Computed values

Within r²SCAN+U, Li3Cr2VO6 (space group C2/m) (remark: without scattering by spins) is found to have a κ_ph,a (300 K, r2SCAN+U BTE) of 9.94 W/mK, a lattice contribution to the thermal conductivity along b at 300 K (Peierls–Boltzmann equation, r2SCAN with a Hubbard U correction) of 16.01 W/mK, a r²SCAN+U Boltzmann transport lattice thermal conductivity κ_lat along [001] at 300 K of 7.99 W/mK, a largest eigenvalue of κ_lat (r2SCAN+U, phonon BTE, T = 300 K) of 16.01 W/mK and an average κ_L at 300 K without isotope scattering (r2SCAN+U, phonon BTE) of 11.99 W/mK.
Fe₁₄O₁₅ (space group P1̄) was studied in r²SCAN+U (remark: without scattering by spins), where its κ_ph,a (300 K, r2SCAN+U BTE) equals 5.55 W/mK, its lattice contribution to the thermal conductivity along b at 300 K (Peierls–Boltzmann equation, r2SCAN with a Hubbard U correction) equals 5.86 W/mK, its r²SCAN+U Boltzmann transport lattice thermal conductivity κ_lat along [001] at 300 K equals 5.67 W/mK, its largest eigenvalue of κ_lat (r2SCAN+U, phonon BTE, T = 300 K) equals 6.06 W/mK and its average κ_L at 300 K without isotope scattering (r2SCAN+U, phonon BTE) equals 5.70 W/mK.
Within r²SCAN+U, MgCr2O4 (space group Fd-3m) (remark: without scattering by spins) is found to have a κ_ph,a (300 K, r2SCAN+U BTE) of 58.84 W/mK, a lattice contribution to the thermal conductivity along b at 300 K (Peierls–Boltzmann equation, r2SCAN with a Hubbard U correction) of 58.84 W/mK, a r²SCAN+U Boltzmann transport lattice thermal conductivity κ_lat along [001] at 300 K of 58.84 W/mK, a largest eigenvalue of κ_lat (r2SCAN+U, phonon BTE, T = 300 K) of 58.84 W/mK and an average κ_L at 300 K without isotope scattering (r2SCAN+U, phonon BTE) of 59.97 W/mK.
SrNi₂F₆ (space group P3̄1m) was studied in r²SCAN+U (remark: without scattering by spins), where its κ_ph,a (300 K, r2SCAN+U BTE) equals 4.75 W/mK, its lattice contribution to the thermal conductivity along b at 300 K (Peierls–Boltzmann equation, r2SCAN with a Hubbard U correction) equals 4.75 W/mK, its r²SCAN+U Boltzmann transport lattice thermal conductivity κ_lat along [001] at 300 K equals 3.62 W/mK, its largest eigenvalue of κ_lat (r2SCAN+U, phonon BTE, T = 300 K) equals 4.75 W/mK and its average κ_L at 300 K without isotope scattering (r2SCAN+U, phonon BTE) equals 4.39 W/mK.
Sr₄Mn₃O₁₀ (space group Cmce) was studied in r²SCAN+U (remark: without scattering by spins), where its κ_ph,a (300 K, r2SCAN+U BTE) equals 2.64 W/mK, its lattice contribution to the thermal conductivity along b at 300 K (Peierls–Boltzmann equation, r2SCAN with a Hubbard U correction) equals 1.35 W/mK, its r²SCAN+U Boltzmann transport lattice thermal conductivity κ_lat along [001] at 300 K equals 2.02 W/mK, its largest eigenvalue of κ_lat (r2SCAN+U, phonon BTE, T = 300 K) equals 2.64 W/mK and its average κ_L at 300 K without isotope scattering (r2SCAN+U, phonon BTE) equals 2.01 W/mK.
rutile-type CoF₂ was studied in r²SCAN+U (remark: without scattering by spins), where its κ_ph,a (300 K, r2SCAN+U BTE) equals 8.56 W/mK, its lattice contribution to the thermal conductivity along b at 300 K (Peierls–Boltzmann equation, r2SCAN with a Hubbard U correction) equals 8.56 W/mK, its r²SCAN+U Boltzmann transport lattice thermal conductivity κ_lat along [001] at 300 K equals 14.15 W/mK, its largest eigenvalue of κ_lat (r2SCAN+U, phonon BTE, T = 300 K) equals 14.15 W/mK and its average κ_L at 300 K without isotope scattering (r2SCAN+U, phonon BTE) equals 10.42 W/mK.
Ag₂GaCrO₄ (space group P2/m) was studied in r²SCAN+U (remark: without scattering by spins), where its κ_ph,a (300 K, r2SCAN+U BTE) equals 18.67 W/mK, its lattice contribution to the thermal conductivity along b at 300 K (Peierls–Boltzmann equation, r2SCAN with a Hubbard U correction) equals 22.14 W/mK, its r²SCAN+U Boltzmann transport lattice thermal conductivity κ_lat along [001] at 300 K equals 34.92 W/mK, its largest eigenvalue of κ_lat (r2SCAN+U, phonon BTE, T = 300 K) equals 36.56 W/mK and its average κ_L at 300 K without isotope scattering (r2SCAN+U, phonon BTE) equals 26.18 W/mK.
Within r²SCAN+U, Na₄Ni₅O₁₀ (space group P1̄) (remark: without scattering by spins) is found to have a κ_ph,a (300 K, r2SCAN+U BTE) of 9.74 W/mK, a lattice contribution to the thermal conductivity along b at 300 K (Peierls–Boltzmann equation, r2SCAN with a Hubbard U correction) of 6.12 W/mK, a r²SCAN+U Boltzmann transport lattice thermal conductivity κ_lat along [001] at 300 K of 7.20 W/mK, a largest eigenvalue of κ_lat (r2SCAN+U, phonon BTE, T = 300 K) of 10.76 W/mK and an average κ_L at 300 K without isotope scattering (r2SCAN+U, phonon BTE) of 8.44 W/mK.
TiNb₃O₆ (space group R3̄) was studied in r²SCAN+U, where its κ_ph,a (300 K, r2SCAN+U BTE) equals 11.60 W/mK, its lattice contribution to the thermal conductivity along b at 300 K (Peierls–Boltzmann equation, r2SCAN with a Hubbard U correction) equals 11.60 W/mK, its r²SCAN+U Boltzmann transport lattice thermal conductivity κ_lat along [001] at 300 K equals 13.65 W/mK, its largest eigenvalue of κ_lat (r2SCAN+U, phonon BTE, T = 300 K) equals 13.65 W/mK, its MFP above which phonons contribute half of κ_L at 300 K from the Boltzmann transport equation with r²SCAN+U equals 110.8 nm and its average κ_L at 300 K without isotope scattering (r2SCAN+U, phonon BTE) equals 12.30 W/mK.
VSiO₃ (space group C2/c) was studied in r²SCAN+U (remark: without scattering by spins), where its κ_ph,a (300 K, r2SCAN+U BTE) equals 18.20 W/mK, its lattice contribution to the thermal conductivity along b at 300 K (Peierls–Boltzmann equation, r2SCAN with a Hubbard U correction) equals 16.81 W/mK, its r²SCAN+U Boltzmann transport lattice thermal conductivity κ_lat along [001] at 300 K equals 23.83 W/mK, its largest eigenvalue of κ_lat (r2SCAN+U, phonon BTE, T = 300 K) equals 25.97 W/mK and its average κ_L at 300 K without isotope scattering (r2SCAN+U, phonon BTE) equals 20.05 W/mK.
Within r²SCAN+U, La₅Mo₂O₁₂ (space group C2) (remark: without scattering by spins) is found to have a κ_ph,a (300 K, r2SCAN+U BTE) of 3.87 W/mK, a lattice contribution to the thermal conductivity along b at 300 K (Peierls–Boltzmann equation, r2SCAN with a Hubbard U correction) of 4.60 W/mK, a r²SCAN+U Boltzmann transport lattice thermal conductivity κ_lat along [001] at 300 K of 3.92 W/mK, a largest eigenvalue of κ_lat (r2SCAN+U, phonon BTE, T = 300 K) of 4.88 W/mK and an average κ_L at 300 K without isotope scattering (r2SCAN+U, phonon BTE) of 4.23 W/mK.
Mn2TiO4 (space group Pnma) was studied in r²SCAN+U (remark: without scattering by spins), where its κ_ph,a (300 K, r2SCAN+U BTE) equals 1.38 W/mK, its lattice contribution to the thermal conductivity along b at 300 K (Peierls–Boltzmann equation, r2SCAN with a Hubbard U correction) equals 2.74 W/mK, its r²SCAN+U Boltzmann transport lattice thermal conductivity κ_lat along [001] at 300 K equals 2.57 W/mK, its largest eigenvalue of κ_lat (r2SCAN+U, phonon BTE, T = 300 K) equals 2.74 W/mK and its average κ_L at 300 K without isotope scattering (r2SCAN+U, phonon BTE) equals 2.24 W/mK.
Cu₆TiO₈ (space group I422) was studied in r²SCAN+U (remark: without scattering by spins), where its κ_ph,a (300 K, r2SCAN+U BTE) equals 6.71 W/mK, its lattice contribution to the thermal conductivity along b at 300 K (Peierls–Boltzmann equation, r2SCAN with a Hubbard U correction) equals 6.71 W/mK, its r²SCAN+U Boltzmann transport lattice thermal conductivity κ_lat along [001] at 300 K equals 6.72 W/mK, its largest eigenvalue of κ_lat (r2SCAN+U, phonon BTE, T = 300 K) equals 6.72 W/mK and its average κ_L at 300 K without isotope scattering (r2SCAN+U, phonon BTE) equals 6.83 W/mK.
RaAg₂MnV₂O₈ (space group P3̄) was studied in r²SCAN+U (remark: without scattering by spins), where its κ_ph,a (300 K, r2SCAN+U BTE) equals 0.94 W/mK, its lattice contribution to the thermal conductivity along b at 300 K (Peierls–Boltzmann equation, r2SCAN with a Hubbard U correction) equals 0.94 W/mK, its r²SCAN+U Boltzmann transport lattice thermal conductivity κ_lat along [001] at 300 K equals 0.83 W/mK, its largest eigenvalue of κ_lat (r2SCAN+U, phonon BTE, T = 300 K) equals 0.94 W/mK and its average κ_L at 300 K without isotope scattering (r2SCAN+U, phonon BTE) equals 0.91 W/mK.
LiLa₂NbO₆ (space group P2₁/c) was studied in r²SCAN+U, where its κ_ph,a (300 K, r2SCAN+U BTE) equals 2.17 W/mK, its lattice contribution to the thermal conductivity along b at 300 K (Peierls–Boltzmann equation, r2SCAN with a Hubbard U correction) equals 1.63 W/mK, its r²SCAN+U Boltzmann transport lattice thermal conductivity κ_lat along [001] at 300 K equals 2.18 W/mK, its largest eigenvalue of κ_lat (r2SCAN+U, phonon BTE, T = 300 K) equals 2.27 W/mK, its MFP above which phonons contribute half of κ_L at 300 K from the Boltzmann transport equation with r²SCAN+U equals 18.8 nm and its average κ_L at 300 K without isotope scattering (r2SCAN+U, phonon BTE) equals 2.02 W/mK.
Within r²SCAN+U, Fe4O3F5 (space group Cmcm) (remark: without scattering by spins) is found to have a κ_ph,a (300 K, r2SCAN+U BTE) of 5.86 W/mK, a lattice contribution to the thermal conductivity along b at 300 K (Peierls–Boltzmann equation, r2SCAN with a Hubbard U correction) of 8.26 W/mK, a r²SCAN+U Boltzmann transport lattice thermal conductivity κ_lat along [001] at 300 K of 6.52 W/mK, a largest eigenvalue of κ_lat (r2SCAN+U, phonon BTE, T = 300 K) of 8.26 W/mK and an average κ_L at 300 K without isotope scattering (r2SCAN+U, phonon BTE) of 6.89 W/mK.
Within r²SCAN+U, perovskite CaMnO₃ (space group Pnma) (remark: without scattering by spins) is found to have a κ_ph,a (300 K, r2SCAN+U BTE) of 8.97 W/mK, a lattice contribution to the thermal conductivity along b at 300 K (Peierls–Boltzmann equation, r2SCAN with a Hubbard U correction) of 8.88 W/mK, a r²SCAN+U Boltzmann transport lattice thermal conductivity κ_lat along [001] at 300 K of 8.45 W/mK, a largest eigenvalue of κ_lat (r2SCAN+U, phonon BTE, T = 300 K) of 8.97 W/mK and an average κ_L at 300 K without isotope scattering (r2SCAN+U, phonon BTE) of 8.82 W/mK. When it is measured, the thermal conductivity is 3.5 W/(m K) (polycrystal, 295 K).
GdMnGe₂O₇ (space group Cmme) was studied in r²SCAN+U (remark: without scattering by spins), where its κ_ph,a (300 K, r2SCAN+U BTE) equals 6.34 W/mK, its lattice contribution to the thermal conductivity along b at 300 K (Peierls–Boltzmann equation, r2SCAN with a Hubbard U correction) equals 6.42 W/mK, its r²SCAN+U Boltzmann transport lattice thermal conductivity κ_lat along [001] at 300 K equals 8.66 W/mK, its largest eigenvalue of κ_lat (r2SCAN+U, phonon BTE, T = 300 K) equals 8.66 W/mK and its average κ_L at 300 K without isotope scattering (r2SCAN+U, phonon BTE) equals 7.21 W/mK.
Within r²SCAN+U, double perovskite Ba2MnWO6 (space group Fm-3m) (remark: without scattering by spins) is found to have a κ_ph,a (300 K, r2SCAN+U BTE) of 4.31 W/mK, a lattice contribution to the thermal conductivity along b at 300 K (Peierls–Boltzmann equation, r2SCAN with a Hubbard U correction) of 4.31 W/mK, a r²SCAN+U Boltzmann transport lattice thermal conductivity κ_lat along [001] at 300 K of 4.31 W/mK, a largest eigenvalue of κ_lat (r2SCAN+U, phonon BTE, T = 300 K) of 4.31 W/mK and an average κ_L at 300 K without isotope scattering (r2SCAN+U, phonon BTE) of 4.32 W/mK.
delafossite CuFeO2 (space group R-3m) was studied in r²SCAN+U+rVV10 (remark: without scattering by spins), where its κ_ph,a (300 K, r2SCAN+U BTE) equals 18.14 W/mK, its lattice contribution to the thermal conductivity along b at 300 K (Peierls–Boltzmann equation, r2SCAN with a Hubbard U correction) equals 18.14 W/mK, its r²SCAN+U Boltzmann transport lattice thermal conductivity κ_lat along [001] at 300 K equals 35.01 W/mK, its average κ_L at 300 K without isotope scattering (r2SCAN+U, phonon BTE) equals 24.11 W/mK and its largest eigenvalue of the κ_lat tensor (r2SCAN+U+vdW, T = 300 K) equals 35.01 W/mK. When it is measured, the thermal conductivity is 8.6 W/(m K) (301 K) and the thermal conductivity is 6 W/(m K) (304 K).
Ba4Cu2O7 (space group P21/c) was studied in r²SCAN+U, where its κ_ph,a (300 K, r2SCAN+U BTE) equals 3.91 W/mK, its lattice contribution to the thermal conductivity along b at 300 K (Peierls–Boltzmann equation, r2SCAN with a Hubbard U correction) equals 3.82 W/mK, its r²SCAN+U Boltzmann transport lattice thermal conductivity κ_lat along [001] at 300 K equals 3.88 W/mK, its largest eigenvalue of κ_lat (r2SCAN+U, phonon BTE, T = 300 K) equals 3.94 W/mK, its MFP above which phonons contribute half of κ_L at 300 K from the Boltzmann transport equation with r²SCAN+U equals 54.8 nm and its average κ_L at 300 K without isotope scattering (r2SCAN+U, phonon BTE) equals 3.89 W/mK.
ZnNiO₂ (space group R3̄m) was studied in r²SCAN+U (remark: without scattering by spins), where its κ_ph,a (300 K, r2SCAN+U BTE) equals 12.09 W/mK, its lattice contribution to the thermal conductivity along b at 300 K (Peierls–Boltzmann equation, r2SCAN with a Hubbard U correction) equals 12.09 W/mK, its r²SCAN+U Boltzmann transport lattice thermal conductivity κ_lat along [001] at 300 K equals 12.15 W/mK, its largest eigenvalue of κ_lat (r2SCAN+U, phonon BTE, T = 300 K) equals 12.15 W/mK and its average κ_L at 300 K without isotope scattering (r2SCAN+U, phonon BTE) equals 12.37 W/mK.
Within r²SCAN+U, Mn₂FeCr₃O₈ (space group R3̄m) (remark: without scattering by spins) is found to have a κ_ph,a (300 K, r2SCAN+U BTE) of 26.15 W/mK, a lattice contribution to the thermal conductivity along b at 300 K (Peierls–Boltzmann equation, r2SCAN with a Hubbard U correction) of 26.15 W/mK, a r²SCAN+U Boltzmann transport lattice thermal conductivity κ_lat along [001] at 300 K of 26.19 W/mK, a largest eigenvalue of κ_lat (r2SCAN+U, phonon BTE, T = 300 K) of 26.19 W/mK and an average κ_L at 300 K without isotope scattering (r2SCAN+U, phonon BTE) of 26.26 W/mK.
GaMoO₃ (space group C2/c) was studied in r²SCAN+U (remark: without scattering by spins), where its κ_ph,a (300 K, r2SCAN+U BTE) equals 15.15 W/mK, its lattice contribution to the thermal conductivity along b at 300 K (Peierls–Boltzmann equation, r2SCAN with a Hubbard U correction) equals 11.86 W/mK, its r²SCAN+U Boltzmann transport lattice thermal conductivity κ_lat along [001] at 300 K equals 17.55 W/mK, its largest eigenvalue of κ_lat (r2SCAN+U, phonon BTE, T = 300 K) equals 17.61 W/mK and its average κ_L at 300 K without isotope scattering (r2SCAN+U, phonon BTE) equals 14.80 W/mK.